formula & symmetry & system & functional & computed band-gap energy [eV] & expt. \\
\hline
NiCo6Ge2Si2 & #156 & - & PBEsol+DMFT & 0.0 & - \\
In7Ir2Ca & #139 & - & HSE12s & 0.0 & - \\
InRh2Fe & #123 & - & PBEsol+DMFT & 0.0 & - \\
Pb3SeO6 & #148 & on the lattice of Ba3SeO6 & DFT (r2SCAN) & 1.4 & - \\
C3Se8 & P-1 & at 1 GPa & DFT (LDA) & 1.0 & - \\
AgTeS2 & #31 & -1% biaxial strain in the (010) plane & SCAN+rVV10 & 0.0 & - \\
CoRb2F6 & #225 & -3.6% uniaxial strain along [001] & AM05 & 0.0 & - \\
Ca2CoWO6 & P21/c & no spin & SOGGA & 0.0 & - \\
C4H6 & #12 & - & HSE06+D3(BJ) & 6.1 & - \\
Ga2Li2La3 & #12 & - & hybrid DFT (HSE06) & 0.0 & - \\
monoclinic cadmium metasilicate & - & -1% uniaxial strain along [010] & HSEsol & 4.3 & unstrained CdSiO3 (P21/c): band gap = 5.1 eV (powder, 10 K, synchrotron UV-VUV luminescence excitation edge) \\
PtMo2S6 & #12 & at 6 GPa & HISS & 0.0 & - \\
Sb3InTe6 & #166 & R-3m order with 17% unlike pairs & N12 & 0.0 & - \\
C6H2B2Cl2O4 & #2 & - & HSE06+D3(BJ) & 4.5 & - \\
silver aluminum sulfide & #33 & -1.5% uniaxial strain along [001] & DFT (PBEsol) & 2.0 & unstrained AgAlS2 (I-42d): band gap = 3.13 eV (single crystal, room-temperature gap) \\
Ga7P6Sb & #8 & - & DFT (r2SCAN) & 1.1 & - \\
AuCuNi2Se8 & #12 & - & DFT (r2SCAN) & 0.0 & - \\
InAuPd & #107 & -2.25% uniaxial strain along [001] & hybrid DFT (HSE06) & 0.0 & - \\
InHf2N & #166 & -1% uniaxial strain along [11-20] & DFT (r2SCAN) & 0.0 & - \\
orthorhombic perovskite strontium molybdate(IV) & #74 & +1.6% biaxial strain in the (001) plane & DFT (LDA) & 0.0 & - \\
Mg2RbCsSbP & #164 & - & SOGGA & 0.5 & - \\
MnRb3O4 & #121 & at 1 GPa & DD-r2SCANH & 5.7 & - \\
C10H14O4Pt & #2 & -0.5% biaxial strain in the (001) plane & hybrid DFT (HSE06) & 3.5 & - \\
Cr2Mg2O7 & #12 & spins 120° spiral & DFT (LDA) & 0.3 & - \\